First-principles data

DFT (PBEsol) predicts that an ordered Ge0.75Si0.25(11-20) slab (P3m1) (9.9 Å thick hydrogen-passivated film) has an E_vac − E_CBM of 3.43 eV. Measurements on GaSe (phase not stated) find an electron affinity of 3.35 eV. rev-vdW-DF2 gives a sheet of gamma-GaSe (R3m) (3 layers) (remark: doubtful) an E_vac − E_CBM of 4.37 eV. PBE+D3(BJ) predicts that a sheet of AlBr3 (C2/m) (2 layers) has an E_vac − E_CBM of 3.13 eV. In experiments on CdF2 (fluorite, Fm-3m), the electron affinity is 4 eV (single crystal, photoemission yield). revTPSS gives a cubic cadmium fluoride(111) slab (film thickness 6.2 Å) an E_vac − E_CBM of 4.69 eV. DFT (PBEsol) gives a two-dimensional structure of InSSbTe2 (remark: doubtful) an E_vac − E_CBM of 5.26 eV. DFT-LDA predicts that a two-dimensional structure of Hf2S6Zr (C2/m) (1L) has an E_vac − E_CBM of 5.54 eV. DFT (PBEsol) predicts that a PbSe5Sn4(100) slab (I4/mmm) (film thickness 8.5 Å) has an E_vac − E_CBM of 3.88 eV. DFT (PBE) gives a two-dimensional structure of ordered Na0.5Li0.5NbBr6 (Pc) (2-layer-thick film) (remark: doubtful) an E_vac − E_CBM of 5.21 eV. Experiment gives HfO2 (phase not stated) an electron affinity of 2.5 eV. HSE06@PBE predicts that an o-hafnium oxide(100) slab (Pca2_1) (film thickness 5.3 Å) has an E_vac − E_CBM of 2.60 eV. DFT-LDA gives an ordered GeS0.2Te0.8(010) slab (Cm) (film thickness 8.1 Å) an E_vac − E_CBM of 4.30 eV. hybrid DFT (HSE06) gives an Al2As2GaP(100) slab (Imm2) (film thickness 8.0 Å) an E_vac − E_CBM of 3.89 eV. Measurements on InSe (layered, R3m) find an electron affinity of 4.45 eV (few layers). r2SCAN+D3(BJ)-ATM gives a sheet of β-InSe (P63/mmc) (1 layer) an E_vac − E_CBM of 4.20 eV. vdW-DF2 gives the (010) surface of TaVO5 (P21/m) (7.5 Å film) an E_vac − E_CBM of 5.20 eV. DFT (PBE) gives a (101)-oriented surface of YOCl (yttrium oxychloride) (P4/nmm) (film thickness 13.2 Å) an E_vac − E_CBM of 1.90 eV. DFT (PBE) gives a CdSe3Zn2(10-10) slab (P6_3mc) (film thickness 10.6 Å) an E_vac − E_CBM of 4.13 eV. HSE06@PBE predicts that a Cd2HgSTe2(010) slab (Imm2) (film thickness 4.5 Å) has an E_vac − E_CBM of 3.89 eV. DFT (PBE) predicts that the (100) surface of InGa2PAs2 (I-4m2) (8.1 Å film) has an E_vac − E_CBM of 3.99 eV. HSEsol predicts that an ordered Sc0.75Al0.25N(11-20) slab (R-3m) (film thickness 7.8 Å) (remark: doubtful: the step to a band edge, which was taken from another method's bands, may not hold here) has an E_vac − E_CBM of 2.73 eV. DFT (PBE) gives a (100)-oriented surface of Mg2SnO4 (magnesium orthostannate) (Pbam) (film thickness 7.8 Å) an E_vac − E_CBM of 4.71 eV. hybrid DFT (HSE06) gives the (001) surface of cubic RbBH4 (F-43m) (13.9 Å film) an E_vac − E_CBM of 0.77 eV. DFT (PBE) predicts that a two-dimensional structure of 2H-SSeW (1L) (remark: doubtful) has an E_vac − E_CBM of 3.22 eV. DFT (PBEsol) gives an InLa2O6Sc(010) slab (P2_1/c) (film thickness 8.8 Å) an E_vac − E_CBM of 2.93 eV. DFT (PBEsol) gives a GaIn2P2Sb(11-20) slab (P3m1) (film thickness 6.4 Å) an E_vac − E_CBM of 4.48 eV. DFT (PBEsol) predicts that an ordered CuGa0.5Al0.5O2(11-20) slab (P-3m1) (film thickness 5.8 Å) has an E_vac − E_CBM of 3.84 eV.